Computed values

With r2SCAN+rVV10, we obtain for FrCuNpTe3 [P21/m] a net magnetization of 0.00 Bohr magnetons per atom.
Calculations on Ni5Ta2S10 [P2/m] with GGA-PBE yield an atomic volume of 21.1 Å³ per atom.
With GGA-PBEsol, we obtain for UNI [P4/nmm] an energy to promote an f electron to empty band states (Hubbard-I limit) of 4.2 eV.
With r²SCAN, we obtain for CuZn [I41/amd] a formation enthalpy of -0.10 eV per atom. In the lab, CuZn (Pm-3m) shows a formation enthalpy of -24.1 kJ/mol (ordered).
Calculations on Zr3Cu4Si4 [Immm] with GGA-PBE yield a computed VBM–CBM gap of 0.00 eV.
Calculations on Cu3PaS4 [P-43m] with r²SCAN yield a formation enthalpy of -0.55 eV per atom.
With r²SCAN, we obtain for alpha-dimagnesium tricarbide a formation enthalpy of 0.06 eV per atom. In experiments on Mg2C3 (Pnnm), the formation enthalpy is 79.5 kJ/mol (298 K).
With r²SCAN, we obtain for Mn2RuBe [F-43m] a modulus of rigidity of 63 GPa and an E of 166 GPa.
Calculations on BOF (boron fluoride oxide) [Pnma] with HSE yield a computed VBM–CBM gap of 8.88 eV.
Calculations on Pb2CdF6 [P-62m] with r²SCAN yield an atomic volume of 14.1 Å³ per atom.
With GGA-PBE, we obtain for Mg3W2B10 [Cmmm] an atomic volume of 9.0 Å³ per atom.
Calculations on VIrB [P-62m] (no spin) with r²SCAN yield a K0 of 302 GPa.
With r²SCAN, we obtain for IrBe [Pm-3m] an atomic volume of 10.8 Å³ per atom.
Calculations on TlCl (thallium monochloride) [Immm] with r2SCAN+rVV10 yield an atomic volume of 28.5 Å³ per atom. Experimentally, TlCl (Pm-3m) has a volume of 29.68 Å³/atom (diffraction).
With r2SCAN+rVV10, we obtain for TlBa2GdTe4 [Fmm2] a formation enthalpy of -1.58 eV per atom.
Calculations on NaLi4Pt2Bi2 [P3m1] with r²SCAN yield an atomic volume of 18.0 Å³ per atom.
With GGA-PBE, we obtain for KSbSe2 [C2/c] an atomic volume of 35.0 Å³ per atom. In the lab, KSbSe2 (P-1) shows a volume of 30.48 Å³/atom (diffraction).
With r2SCAN+U, we obtain for MnFeO4 [I41md] a net magnetization of 0.17 Bohr magnetons per atom.
With r²SCAN, we obtain for Ti2Si [I4/mcm] a net magnetization of 0.00 Bohr magnetons per atom.
With r2SCAN+rVV10, we obtain for SrHfTe3 [Pnma] an atomic volume of 31.7 Å³ per atom.
Calculations on Cs3Pd3S4 [Cmmm] with r²SCAN yield a computed VBM–CBM gap of 0.00 eV.
With r²SCAN, we obtain for MnFe2Se4 [P222] a maximum local magnetic moment of 4.12 μ_B and a saturation magnetisation μ_0M_s of 0.00 T.
Calculations on NaVO3 (sodium vanadium trioxide) [C2/c] with r²SCAN yield a formation enthalpy of -2.35 eV per atom. When NaVO3 (phase not stated) is measured, the formation enthalpy is -1145 kJ/mol (monoclinic).
Calculations on LaSbN2 [P212121] with r2SCAN+rVV10 yield a calculated density of 6.80 g cm⁻³, an E_hull (compound itself excluded from the hull) of 130 meV atom⁻¹ and a cohesive energy (E_coh) of 4.87 eV per atom.
With GGA-PBE, we obtain for U5SiSb3 [P63/mcm] an atomic volume of 24.4 Å³ per atom.
With GGA-PBE, we obtain for SrNi2Si [Pmmn] a calculated density of 5.15 g cm⁻³, an E_hull (compound itself excluded from the hull) of -82 meV atom⁻¹, a cohesive energy (E_coh) of 4.43 eV per atom and a density of states at the Fermi level of 0.38 per eV per atom.
Calculations on TiBr2Cl [Cmcm] with r2SCAN+U+rVV10 (remark: the magnetic order is undecided) yield a maximum local magnetic moment of 0.86 μ_B, a saturation magnetisation μ_0M_s of 0.10 T and a lowest energy among non-FM spin configurations, referenced to FM of 0.0 meV per magnetic atom.
Calculations on LuAcWO6 [P6322] with r²SCAN yield an E_hull (compound itself excluded from the hull) of 64 meV atom⁻¹.
With r2SCAN linear response, we obtain for MoI2Cl [Cmcm] a width of the magnon spectrum calculated by linear response of 125 meV, a θCW (linear response) of -276 K and a spin-wave speed c from linear-response exchange parameters of 59.6 km s⁻¹.
With HSE, we obtain for Li2ScGaO4 [I-4m2] a computed VBM–CBM gap of 5.54 eV.
With r²SCAN, we obtain for BiTeI (bismuth tellurium iodide) [P3m1] a formation enthalpy of -0.42 eV per atom. Measurements on it find a formation enthalpy of -82.58 kJ/mol (298 K, EMF data of Aliev and Babanly 2008).
Calculations on Ni7Si4P8 [C2/m] with GGA-PBE yield a calculated density of 4.94 g cm⁻³, an E_hull (compound itself excluded from the hull) of 35 meV atom⁻¹, a cohesive energy (E_coh) of 4.57 eV per atom and a density of states at the Fermi level of 0.15 per eV per atom.